{"compound": "BaMnGe (barium manganese germanide)", "space_group": "P4/nmm", "system": "biaxially strained by -1% in the (100) plane", "method": "DFT-PBEsol", "computed VBM–CBM gap [eV]": 0.00}
{"compound": "SrGa₄O₇ (strontium gallium oxide)", "space_group": "C2/c", "method": "hybrid DFT (HSE06)", "remark": "without LO-TO splitting", "ω_max(Γ) [cm-1]": 833}
{"compound": "Mg₃Al₂Se₆ (magnesium aluminum selenide)", "space_group": "R3", "method": "B3PW91", "mean atomic volume [Å3/atom]": 26.7}
{"compound": "ordered Mg₀.₅Zn₀.₅S", "space_group": "Pmc2₁", "method": "DFT-PBEsol", "formation energy [eV per atom]": -1.12}
{"compound": "LuTiNO₂", "space_group": "I2₁2₁2₁", "method": "hybrid DFT (HSE06)", "formation energy [eV per atom]": -2.81}
{"compound": "hexagonal ZnSe", "method": "DD-r²SCANH", "computed VBM–CBM gap [eV]": 2.76, "experiment": "band gap 2.8 eV (wurtzite, 0 K, direct)"}
{"compound": "InGaSSe2", "space_group": "Cc", "system": "-1% biaxial strain in the (010) plane", "method": "DFT-PBEsol", "strain energy per atom [meV per atom]": 1.096, "⟨σ_∥⟩ (tension positive) [GPa]": -0.704}
{"compound": "ordered In₀.₇₅Al₀.₂₅As₀.₇₅Sb₀.₂₅", "space_group": "Pmm2", "method": "DFT (r2SCAN)", "hole eff. mass (directional harmonic avg.) [m₀]": 0.087}
{"compound": "TiAgCu", "space_group": "I4mm", "method": "BEEF-vdW", "formation energy [eV per atom]": 0.06}
{"compound": "YCoP₂ (yttrium cobalt phosphide)", "space_group": "I4̄m2", "method": "PET-OMat-S (machine-learned potential)", "Voigt–Reuss–Hill shear modulus [GPa]": 75.61, "Young's modulus E in the Hill approximation [GPa]": 188.5, "stiffness matrix element C11 [GPa]": 213.1, "stiffness matrix element C12 [GPa]": 78.50, "stiffness matrix element C13 [GPa]": 82.99, "stiffness matrix element C33 [GPa]": 201.8}
{"compound": "Ba₃Lu₄O₉ (barium lutetium oxide)", "space_group": "R3", "system": "+2.25% shear, axes [11̄00] and [0001]", "method": "DFT (r2SCAN)", "computed E_g^dir [eV]": 3.949, "experiment": "unstrained Ba3Lu4O9 (R3): band gap 5.64 eV (powder, diffuse reflectance)"}
{"compound": "ordered Cd₀.₂₅Hg₀.₅Zn₀.₂₅S", "space_group": "I4̄2m", "method": "PBEsol0+SOC", "computed VBM–CBM gap [eV]": 1.99}